Calculated properties

When Fe$_2$CoNi$_2$ (No. 166) is calculated with PBEsol, the cell volume per atom is 11 Å³ per atom.
We ran r2SCAN on LiBaP (No. 194) and found that its lattice constant a is 4.509 Å and its unit cell dimension c is 8.723 Å. When it is measured, a = 4.5, c = 8.605 Å (diffraction cell quoted from ICSD 416890).
We ran r2SCAN on the (001) face of VB (No. 62) (8.5 Å film) and found that its DOS near E$_F$ (about ±0.2 eV) is 0.552 states/eV per atom.
When the (001) face of Cu$_2$InSn (No. 59) (14.3 Å film) is calculated with HSE06, the workfunction is 3.8 eV.